Simulation summary

Formula & Symmetry & Case & measured & Functional & Result \\
\hline
HfRuCoAl & F-43m & - & - & hybrid DFT (HSE06) & calculated smallest direct gap 0.569 eV; shear modulus (Hill average) 133.6 GPa; Young's modulus (Hill average) 329.6 GPa; elastic constant C11 386.1 GPa; elastic constant C12 116.1 GPa; elastic constant C44 132.7 GPa \\
Sb4AlNAs4 & I-4 & -0.5% uniaxial strain along [110] & - & hybrid DFT (HSE06) & volume 24 Å³ per atom \\
MgAl2O4 & R3m & - & MgAl2O4 (Fd-3m): volume = 9.87 Å³/atom (diffraction) & DFT (r2SCAN) & volume 9 Å³ per atom \\
Rb2SnCl2Br4 & C2/m & - & - & PET-MAD-S 1.6+D3(BJ) (machine-learned potential) & volume 32 Å³ per atom \\